Q: What does HSE06+D3 give for triclinic GaAlTe₅ (space group P1, No. 1)?
A: The average volume per atom is 32.9 Å3/atom.

Q: What does r²SCAN give for monoclinic Al₂Sc₂YN₅ (space group C2/m, No. 12)?
A: The average volume per atom is 10.9 Å3/atom.

Q: What does PET-OMat-S (machine-learned potential) give for tetragonal AlZnFe₂ (space group P4/mmm, No. 123)?
A: The average volume per atom is 12.6 Å3/atom.

Q: What does GGA-PBEsol give for monoclinic barium thiosilicate (space group P2₁/m, No. 11)?
A: The average volume per atom is 26.1 Å3/atom.

Q: What does r²SCAN give for HfZrN2 (space group Pmmn)?
A: The average volume per atom is 11.8 Å3/atom.

Task: estimate the SevenNet-l3i5+D3(BJ) (machine-learned potential) result for tetragonal LaNaCs₂Br₅Cl (space group I4mm, No. 107).
Answer: average volume per atom 37.5 Å3/atom

Q: What does GGA-PBEsol give for orthorhombic SnBaS₃ (space group Pnma, No. 62)?
A: The average volume per atom is 25.1 Å3/atom.

Task: estimate the MACE-MPA-0 (machine-learned potential) result for orthorhombic CrZrNb₂ (space group Cmmm, No. 65).
Answer: average volume per atom 17.7 Å3/atom

Q: What does r²SCAN give for CdHgZnS3 (space group C2)?
A: The average volume per atom is 21.0 Å3/atom.

Q: What does PET-OMat-S (machine-learned potential) give for hexagonal Sn₆RuCo₃Zr₆ (space group P-6, No. 174)?
A: The average volume per atom is 19.6 Å3/atom.

Measurements on Li2S (Fm-3m) find a volume of 15.62 Å³/atom (diffraction).
Q: What does r²SCAN give for antifluorite lithium sulphide?
A: The average volume per atom is 15.3 Å3/atom.

Task: estimate the r²SCAN result for ScHfTi6 (space group Amm2).
Answer: average volume per atom 18.7 Å3/atom

Task: estimate the HSE result for rhombohedral TlScSe₂ (space group R-3m, No. 166).
Answer: average volume per atom 26.2 Å3/atom

Task: estimate the MACE-MPA-0 (machine-learned potential) result for monoclinic Sc₅SbSe₅ (space group C2/m, No. 12).
Answer: average volume per atom 23.1 Å3/atom

As measured, Ti2Pd3 (Cmcm) has a volume of 15.33 Å³/atom (diffraction).
Task: estimate the PET-OMat-S (machine-learned potential) result for Ti2Pd3 (space group Cmcm).
Answer: average volume per atom 15.7 Å3/atom

Task: estimate the PET-OMAD-S (machine-learned potential) result for orthorhombic CuSc₂S (space group Cmcm, No. 63).
Answer: average volume per atom 17.2 Å3/atom